First-principles data

Formula, Symmetry, System, Functional, Remark, Result, measured
ramsdellite TiO2, -, "Au_Ti center, 1 in 8", LDA, doubtful: it includes the strain energy of another functional's geometry, substitution energy 10.57 eV, -
K2 O5 Ti2 (010), C2/m, 5.7 Å film, r2SCAN+D3(BJ)-ATM, -, calculated VBM–CBM gap 4.14 eV, -
Y2Sc5InN8, P4/mmm, -, DD-r2SCANH, -, calculated largest spacing between adjacent energy levels near the Fermi level 1.292 eV; calculated energy gap between occupied and unoccupied states 1.292 eV, -
Ga1 In1 O4 Zn1, R3m, "Co_Ga center, 1 in 4", mBEEF, -, calculated largest spacing between adjacent energy levels near the Fermi level 1.232 eV; calculated energy gap between occupied and unoccupied states 1.232 eV, "undoped Ga1 In1 O4 Zn1 (R-3m): band gap 3.27 eV (powder, optical gap)"
rhombohedral BaBiO3, -, -, PBEsol, -, calculated energy gap between occupied and unoccupied states 0.146 eV, -
Al5 As6 Ga2 P1, Cm, "Ga_Al[0] center (site 5 of 5), 28-atom cell", HSE06, -, calculated largest spacing between adjacent energy levels near the Fermi level 2.013 eV; calculated energy gap between occupied and unoccupied states 2.013 eV, -
Pd5 Se2, C2/c, -, HSE06, -, calculated VBM–CBM gap 0.00 eV, -
ordered K2.5Li0.5Sb (10-10), R-3m, 5.1 Å film, HISS, -, calculated VBM–CBM gap 0.55 eV, -
B1 Ga4 N1 P4, R3m, "Pb_Ga center (site 4 of 4), 1 in 12", r2SCAN+rVV10, "doubtful: the moment doesn't fit the electron count, so bands are partly filled on this k-mesh", total magnetic moment per cell 0.750 Bohr magnetons; maximum site-projected spin moment 0.152 Bohr magnetons, -
C2 Cu1 Ga1 Nb4 (11-20), P-6m2, 7.8 Å film, HSE06, -, work function 3.59 eV, -
In5 Ti2, P4/mbm, "vanadium at the In position (site 2 of 2), 1 in 20", r2SCAN, -, N(E) within ~0.4 eV of EF 0.635 states/eV per atom; spin polarization P close to the Fermi level 1.03 %; total magnetic moment per cell 2.874 Bohr magnetons; maximum site-projected spin moment 2.430 Bohr magnetons, -
Ga2 Sr1 Te4, Cccm, -, PBEsol, -, Hill-averaged shear modulus GH 16.83 GPa; E_Hill 41.78 GPa; VRH Poisson's ratio 0.241; polycrystalline longitudinal elastic wave velocity vl 2.996 km s⁻¹; vt (polycrystal) 1.749 km s⁻¹; Debye temperature from elastic constants 182.3 K, -
Sr3TiFe2O9, P-3m1, "neutral Sr vacancy (site 1 of 2), 45-atom cell", optB88-vdW, -, N(E) within ~0.4 eV of EF 0.290 states/eV per atom; spin polarization P close to the Fermi level -11.75 %; total magnetic moment per cell 19.59 Bohr magnetons; maximum site-projected spin moment 2.609 Bohr magnetons, -
ordered Mg0.2Cd0.6Hg0.2Te, R3m, -, DSH, -, calculated largest spacing between adjacent energy levels near the Fermi level 1.439 eV; calculated energy gap between occupied and unoccupied states 1.439 eV, -
ordered MgGa0.5Al1.5O4, R3m, "Al_Mg[0] center (4-fold site), 56-atom cell, from the pure elements", HSE06, doubtful: it includes the strain energy of another functional's geometry, E_f 1.39 eV, -
Ga4TeSeS2, -, sheet, HSEsol, doubtful, conduction band minimum below the vacuum level 3.61 eV, -